DFT results

FePd4Ni4 [C2/m], +2% biaxial strain in the (100) plane / DFT-HSE06 (remark: doubtful: the cells may be in different spin or electronic states, so their differences needn't come from the stated change) / mean density of states in a window of roughly ±0.2 eV centred on E_F 0.284 states/eV per atom / spin polarisation in the vicinity of the Fermi level -43.51 % / largest atomic spin magnetic moment 3.606 Bohr magnetons
SnZnCu₂S₂Se₂ [Fmm2] / DFT-PBEsol / formation energy per atom -0.42 eV atom⁻¹
C₄H₁₀O [P1] / DD-PBE0 / calculated E_g 10.09 eV
InCuAg₂ [P4/mmm] / MGGAC (remark: doubtful) / Fermi velocity averaged over the Fermi surface 12.34 10⁵ m/s
MoSrO₄ [I4₁/a], pressurized to 16 GPa / GLLB-SC (remark: doubtful) / directionally averaged hole effective mass (harmonic mean) 3.305 m₀
PbPt₂SrGe [P4/nmm] / PET-OMAD-S (machine-learned potential) / formation energy per atom -0.66 eV atom⁻¹
BaNiS3 [P63/mmc] / DFT-PBEsol (remark: without LO-TO splitting) / top zone-centre optical mode 360 cm-1
LuCrO4 [I41/amd], spins ferromagnetic / optPBE-vdW / magnetic moment 0.17 μB per atom
In2Ga2P3Sb [Cm], +3% biaxial strain in the (010) plane / MACE-MPA-0 (machine-learned potential) / ΔE vs. the undeformed cell 14.62 meV per atom / average in-plane normal stress (+ tensile, − compressive) 2.922 GPa
CS₂ [P4₂/mnm] / evGW@r2SCAN / calculated E_g (direct) 6.255 eV
CdCN₂ [R-3m], [11-20], [0001] shear strain component = +2.4% / GLLB-SC / calculated E_g 3.92 eV
L12 Cu₃Pd [Pm-3m], ε_[111] = -1%, uniaxial / vdW-DF2 / volume 14.2 Å^3/atom [expt.: unstrained Cu3Pd (Pm-3m): volume 12.56 Å³/atom (diffraction)]
Ti2RuCoSb2 [R3m] / BEEF-vdW / mean density of states in a window of roughly ±0.2 eV centred on E_F 0.957 states/eV per atom
NbIn₂SbO₈ [P2] / CHGNet 0.3.0 (machine-learned potential) / volume 12.6 Å^3/atom
Se₂S [P2₁], pressurized to 4 GPa / DD-r2SCANH / calculated E_g (direct) 1.860 eV
Ga2SeSTe [Cc], +4.5% shear strain between [010] and [001] / DFT (LDA) / calculated E_g (direct) 1.617 eV
MnMgSe₂ [P-4m2] / DFT-PBEsol / single-crystal elastic constant C33 61.18 GPa / single-crystal elastic constant C44 19.30 GPa / largest atomic spin magnetic moment 4.278 Bohr magnetons / MCA energy (positive for easy-axis anisotropy) 0.026 meV per atom / E_MCA/V (easy axis positive) 0.162 MJ/m³ / orbital moment m_orb of the most strongly magnetic element 0.012 Bohr magnetons
Al₂In₂NAs₃ [P-4m2] / DFT-r2SCAN / volume 22.0 Å^3/atom
AlAgMg₂Te₄ [I-42m], biaxially strained by -0.5% in the (100) plane / vdW-DF-cx / directionally averaged hole effective mass (harmonic mean) 0.421 m₀
IrNbTa [Fmmm] / HSEsol / mean density of states in a window of roughly ±0.2 eV centred on E_F 0.637 states/eV per atom
Mo₂Gd₂O₇ [C2/m] / DFT-HSE06 / largest atomic spin magnetic moment 6.837 Bohr magnetons [expt.: Mo2Gd2O7 (Fd-3m): ordered moment 5.7 μB (for Gd, 1.7 K, neutron powder diffraction)]
ordered HfGa₀.₅Al₁.₅ [R-3m] / BEEF-vdW / volume 17.2 Å^3/atom
WC-type VC / PBEsol+SOC / magnetic moment 0.32 μB per atom
YOF [R-3m], on the lattice of BiOF / G0W0+BSE / binding energy of the lowest zero-momentum exciton 1.232 eV / n at 589 nm including e–h interaction 1.890 [expt.: unstrained YOF (orthorhombic): refractive index 1.76 (at 589 nm)]
FeZrMgGe₂ [C2/m] / MACE-MPA-0 (machine-learned potential) / bulk elastic modulus 107 GPa
ordered Hf₀.₅Ti₀.₅Te₂ [C2/m] / r2SCAN+D3(BJ) / mean density of states in a window of roughly ±0.2 eV centred on E_F 0.314 states/eV per atom
AgNiRhW [P4mm] / optPBE-vdW / mean density of states in a window of roughly ±0.2 eV centred on E_F 1.244 states/eV per atom / Fermi velocity averaged over the Fermi surface 2.682 10⁵ m/s
CrCo2Ge [P4/mmm] / MS-B86bl / calculated E_g 0.00 eV
InGaO₃ [P2/m] / GAM (remark: doubtful) / directionally averaged hole effective mass (harmonic mean) 1.654 m₀
RuIn3 [P42/mnm], +3% biaxial strain in the (110) plane / DFT-PBEsol / volume 23.0 Å^3/atom
Sn₂In₃Ag₃Co₄ [R3m] / PET-OMat-S (machine-learned potential) (remark: not the ground state; without LO-TO splitting) / top zone-centre optical mode 215 cm-1
Ag₂Pd₆B [Fm-3m] / SCAN (remark: doubtful: it includes the strain energy of another functional's geometry) / formation energy per atom -0.20 eV atom⁻¹